Pb2Nd2ZnW2O12 in R-3 was studied in PBEsol, where its volumetric mass density equals 9.127 g/cm^3, its avg. NN distance r_NN equals 2.041 angstrom, its unit-cell edge length a equals 5.620 angstrom, its length of lattice vector c equals 26.50 angstrom and its average Nd-site bond length (9 nearest neighbors) equals 2.524 angstrom.
Zr3Ru in Pm-3n was studied in PET-MAD-S 1.6 (machine-learned potential), where its atomic volume equals 19.9 Å3/atom.
MnFeGe2 in P4/mmm (P4/mmm order with 33% unlike pairs) was studied in BEEF-vdW (remark: doubtful: it includes the strain energy of another functional's geometry), where its energy measured from that of the P4/mmm ordering with an unlike-pair fraction of 67% equals 4.604 meV/atom.
Within PBEsol, In6AlAs6Sb in R3m is found to have a formation energy from the elements of -0.18 eV/atom.
HfTa5Si4 in P4/m was studied in PET-OMat-S (machine-learned potential), where its bulk modulus K equals 196 GPa.
CsInMo2O8 in P-3m1 (+2.4% uniaxial strain along [11-20]) was studied in PBEsol, where its energy difference ΔE with respect to the unstrained lattice equals 1.900 meV/atom and its uniaxial stress (tension positive) equals 1.377 GPa.
NbWRuCo5 in Pmm2 was studied in PBEsol (remark: doubtful: the average over energy may be far from the value at the Fermi level itself, and can even change the other way), where its DOS within ~0.2 eV of E_F equals 0.904 states/eV per atom.
Cl in I4/m was studied in B1WC, where its calculated band gap E_g equals 4.09 eV.
Ti2CuAl in Pmmm was studied in TPSS, where its DOS within ~0.2 eV of E_F equals 0.875 states/eV per atom.
Within r2SCAN+SOC, Mg4La4Li3CdIn4 in P-43m is found to have an atomic volume of 25.5 Å3/atom.
Within PBEsol, La2TiNiO6 in R-3 is found to have an atomic volume of 11.8 Å3/atom.
Y5Te7 in C2/m was studied in HSE06, where its DOS within ~0.4 eV of E_F equals 0.224 states/eV per atom.
BaSrIrO4 in Cmcm was studied in SevenNet-l3i5 (machine-learned potential), where its formation energy from the elements equals -1.88 eV/atom.
Li2CuPS4 in Pc was studied in r2SCAN, where its calculated band gap E_g equals 2.30 eV.
Within HSE06, IrCu4Ag in P3m1 is found to have an atomic volume of 13.4 Å3/atom.
RePd2Co in I4/mmm was studied in PET-OMat-S (machine-learned potential), where its lowest q = 0 optical phonon frequency ν_opt (minus sign if imaginary) equals 73.38 cm^-1.
Within PBEsol, Fe6PtPd in Fm-3m (+1.5% uniaxial strain along [001]) is found to have a DOS within ~0.2 eV of E_F of 1.096 states/eV per atom, a spin polarisation of the electronic states near the Fermi level of -58.61 %, a maximum site-projected spin moment of 2.633 μB, a magneto-crystalline anisotropy energy per atom (positive values indicate an easy axis) of -0.027 meV/atom, a MAE density (easy axis if positive) of -0.348 MJ/m³ and an orbital moment m_orb of the most strongly magnetic element of 0.072 μB.
Within r2SCAN, MgRhCo2C in P4/mmm (+1.5% biaxial strain in the (001) plane) (remark: doubtful) is found to have an energy difference ΔE with respect to the unstrained lattice of 5.707 meV/atom and a ⟨σ_∥⟩ (tension positive) of 5.365 GPa.
In the lab, unstrained KNbO3 (P4mm) shows a volume of 12.98 Å³/atom (diffraction). Within r2SCAN+D3(BJ)-ATM, potassium metaniobate in Pm-3m (+0.5% uniaxial strain along [001]) is found to have an atomic volume of 12.7 Å3/atom.
fcc argon in Fm-3m was studied in PBEsol+D3(BJ)-ATM+SOC, where its atomic volume equals 40.6 Å3/atom.
Within PBE0, BaSr3O3 in Imm2 (-1% biaxial strain in the (001) plane) is found to have a calculated band gap E_g of 1.24 eV.
Within SevenNet-l3i5 (machine-learned potential), Sc2TiO in P6_3/mmc (+2% biaxial strain in the (0001) plane) is found to have an atomic volume of 16.4 Å3/atom.
Y2Li2In in P4/mbm was studied in LDA (remark: doubtful), where its DOS within ~0.2 eV of E_F equals 1.061 states/eV per atom.
Within r2SCAN, Fe2ZnAl in I4/mmm (spins ferromagnetic) is found to have a formation energy from the elements of -0.10 eV/atom.